Calculated properties

vdW-DF2 gives RuIn₃ (P4₂/mnm) a calculated band gap of 0.22 eV.
B3LYP gives InBr3 (C2/m) (remark: it relaxed far from the starting structure) a calculated band gap of 4.14 eV.
rev-vdW-DF2 predicts that Cs₂AgBiBr₆ double perovskite has a calculated band gap of 1.20 eV. Experimentally, it has a band gap of 2.19 eV (double perovskite).
evGW0 gives LiGaS2 (Pna21) (on the r2SCAN structure) a calculated band gap of 5.13 eV. In experiments on it, the band gap is 4.15 eV.
vdW-DF3-opt2 predicts that wurtzite MgTe (P6₃mc) has a calculated band gap of 2.34 eV. When MgTe (P63mc) is measured, the band gap is 3.49 eV (β, wurtzite, direct).
vdW-DF3-opt2 predicts that zircon-type YbVO₄ has a calculated band gap of 0.00 eV. When it is measured, the band gap is 3.79 eV (optical absorption).
r2SCANh gives NaCl-type CaSe a calculated band gap of 3.10 eV. Measurements on it find a band gap of 3.85 eV (NaCl type, single crystal, 2 K, indirect, X conduction band to Gamma valence band).
LC-ωPBE predicts that CsCeCdSe₃ (Cmcm) (on the r2SCAN+rVV10 structure) has a calculated band gap of 7.78 eV. Experiment gives it a band gap of 2.4 eV (orthorhombic).
G₀W₀@r2SCAN+U predicts that FeO (Fm3̄m) (on the r2SCAN+U structure) has a calculated band gap of 1.91 eV.
HSE06+D3 predicts that chiolite Na₅Al₃F₁₄ has a calculated band gap of 9.25 eV.
r2SCANh predicts that bowieite (Rh₂S₃) (on the r2SCAN structure) has a calculated band gap of 1.04 eV. In the lab, it shows a band gap of 0.8 eV (orthorhombic, thermal gap).
HSE06+D3 predicts that beta-SrCN₂ has a calculated band gap of 4.44 eV.